## SrYAuS3 (P21/m)
MACE-MPA-0+D3(BJ) (machine-learned potential) results
compression modulus: 58 GPa

## Ag5ZrMg4 (P4/mmm)
TM results
average DOS within approximately ±0.2 eV of the Fermi level: 0.476 states/eV per atom

## Cr5Mn (Cmmm)
DFT (PBEsol) results
total magnetic moment per atom: 0.02 Bohr magnetons per atom

## PdRb2H6 (Fm-3m), (001) biaxial strain, ε = +0.5%
MGGAC results
remark: doubtful
hole conductivity effective mass (directional harmonic mean): 4.493 m₀

## N (C2221), at 1.5 GPa
HSE06+BSE results
electron–hole binding energy of the lowest direct excitonic state: 5.668 eV
optical gap (lowest bright exciton): 7.623 eV
absorption edge at α = 10 μm⁻¹: 7.579 eV
power reflection coefficient at 589 nm: 3.577 %
n(589 nm): 1.466
lab value: N2 (solid) at ambient pressure: refractive index = 1.22 (4 K)

## SrCa3O4 (Pm-3m)
rigid-ion Morse (force field) results
V/N: 14.5 Å³/atom

## Fe4NbV (F-43m)
DFT (PBEsol) results
remark: doubtful; without LO-TO splitting
highest optical phonon frequency at Γ: 358 cm-1

## AuCd2InSe4 (Cm)
SOGGA results
calculated bandgap: 0.00 eV

## Y4SeS2 (R-3m)
DFT (r2SCAN) results
average DOS within approximately ±0.2 eV of the Fermi level: 0.486 states/eV per atom
Hill shear modulus: 40.53 GPa
VRH Young's modulus: 103.4 GPa
c11: 138.2 GPa
c12: 30.66 GPa
c13: 56.36 GPa

## HgMn4O5 (I4/m), FM state
mBEEF results
total magnetic moment per atom: 1.93 Bohr magnetons per atom

## MnPdRhFe (I-4m2), under 3 GPa
LDA (VWN) results
average DOS within approximately ±0.2 eV of the Fermi level: 0.879 states/eV per atom
average band velocity magnitude at EF: 2.763 10⁵ m/s
maximum local spin moment: 3.042 μB

## K2Ca2SbBi (P4mm)
DFT (PBEsol) results
effective mass of electrons: 0.20 m₀

## Ir2CoGe4 (C2/m)
optPBE-vdW results
total magnetic moment per atom: 0.06 Bohr magnetons per atom

## Cd2SSe (Pmmn)
DFT (r2SCAN) results
V/N: 21.7 Å³/atom

## orthorhombic AlKO2, (001) biaxial strain, ε = +1.6%
DFT (PBEsol) results
one-third of the trace of the high-frequency dielectric tensor: 2.755
static refractive index n(0) averaged over directions: 1.660
lab value: unstrained AlKO2 (Pbca): refractive index = 1.603 (at 589 nm)

## C8H8Br4 (P2_1/c), under 2 GPa
r2SCAN+D3(BJ) results
V/N: 11.7 Å³/atom
lab value: C8H8Br4 (P21/c) at ambient pressure: volume = 13.40 Å³/atom (173 K, diffraction)